formula  space group  system  theory  remark  theoretical E_gap [eV]  experimental value
BaPbSn₂O₆  Pmm2  ε_biax = -3% in the (010) plane  HSE06@PBE  -  3.00  -
lithium metatantalate  Pnma  at 12 gigapascals  HSE  -  4.76  LiTaO3 (R3c) at ambient pressure: band gap = 4.7 eV
Mo₁₀B₄AsP  I422  ε = +2% along [100], all other strain components zero  HSE  -  0.00  -
ZrMo2O8  C2/m  +0.8% uniaxial strain along [001]  rev-vdW-DF2  -  2.95  -
LiAlO2  P63/mmc  -  HSE  -  5.65  -
Pb₂HgS₂Cl₂  C2/m  -  r²SCAN  -  2.45  -
Pb₃O₂Br₂  C2/m  -  HSE  -  2.22  -
Sb3Al5PAs7  Pm  -  HSE  -  0.00  -
SiC₂N₄  Pn3̄m  -  DD-PBE0  doubtful: the step to a band edge, which was taken from another method's bands, may not hold here  7.20  -
D022 VPt₃  -  ε_biax = +1.2% in the (001) plane  PBEsol+DMFT  -  0.00  -
Pb₃CdS₂Se₂  R3m  ε_biax = -1.5% in the (112̄0) plane  evGW0@r²SCAN  -  0.94  -
Pb₄Zn₂N₂AsP  Pm  -  mBEEF  -  0.25  -
BaCaPb  Pnma  ε_biax = -0.5% in the (100) plane  DFT-LDA  -  0.29  -
TiRhPtCu  Pmmm  at 3 gigapascals  HSE  -  0.00  -
Ag₂AuSb₄  C2/m  ε_biax = -0.5% in the (001) plane  GGA-PBEsol  -  0.00  -
Sr₃SiO  Pnma  ε_biax = +2.4% in the (001) plane  GGA-PBEsol  -  0.31  Sr3SiO (Pnma): optical gap = 0.84 eV (from a Tauc plot for a direct gap, at room temperature, by diffuse reflectance, on a pressed powder)
Ba₂ScTaO₆  P4/mmm  -  PBE0  -  3.11  Ba2ScTaO6 (Fm-3m): band gap = 4.66 eV (powder, diffuse reflectance)
Hf₂VS₂Se₄  P3m1  -  PBEsol+DMFT  -  0.00  -
Pb₃CdSSe₃  Imm2  +2% [100] uniaxial strain  mTASK  -  1.82  -
Fe7Re6  R-3m  -  HSE12  -  0.00  -
AlN  P63/mmc  -  optB88-vdW  -  1.85  AlN (P63mc): band gap = 6.02 eV (298 K, direct)
C6Cl2N4S2  P21/c  at 2 GPa  HSE06+D3  -  1.71  -
BaSrCl₄  P4/mmm  ε_biax = +2.4% in the (110) plane  TASK  -  7.41  -
1T-platinum(IV) sulfide  P3̄m1  [11̄00], [0001] shear strain component = +1.12%  HSE06+D3  -  1.32  unstrained PtS2 (P-3m1): band gap = 0.95 eV (layer-type structure)
La₅Zn₃  P6₃/mcm  -  OFR2  -  0.00  -
Mg₂SnTe₃  P3̄m1  -  MVS  -  0.21  -
Sr₂TiNbO₆  Fm3̄m  -  WC  -  0.00  -
CaPb₄Se₅  I4/m  keeping the CaPb₄S₅ lattice  r²SCAN  -  1.10  -
Pd2CoNiSb8  P-1  +0.75% biaxial strain in the (001) plane  HSE  -  0.00  -
TiVHf₂S₈  P3̄m1  -  HSE06+D3(BJ)  -  0.27  -
Mg4Zn3CdSe8  C2  +4.5% uniaxial strain along [001]  HSE  -  2.68  -
MgCdCl₂  P6₃/mmc  -  vdW-DF-C09  -  0.00  -